We ran r²SCAN on Er₂NiTe₂ (P4̄m2) and found that its average volume per atom is 23.4 Å³/atom. We ran r²SCAN on Nb₂TcRhAs₂ (Pmc2₁) and found that its average volume per atom is 15.5 Å³/atom. Experimentally, Th2N2Te (I4/mmm) has a volume of 21.81 Å³/atom (diffraction). When Th₂N₂Te (P3̄m1) is calculated with r2SCAN+rVV10, the average volume per atom is 21.8 Å³/atom. When SrCN2 (R-3m) is measured, the volume is 17.12 Å³/atom (293 K, diffraction). When strontium carbodiimide (I4/mcm) is calculated with r2SCAN+rVV10, the average volume per atom is 13.7 Å³/atom. When Pd₇InPo₂ (I4/mmm) is calculated with r²SCAN, the average volume per atom is 18.2 Å³/atom. When vacancy-ordered double perovskite cesium hexabromohafnate is calculated with r2SCAN+rVV10, the average volume per atom is 34.6 Å³/atom. When YPd₃B (Pm3̄m) is calculated with r2SCAN+rVV10, the average volume per atom is 15.6 Å³/atom. When Cs2Li3InO4 (Ibam) is calculated with r²SCAN, the average volume per atom is 16.1 Å³/atom.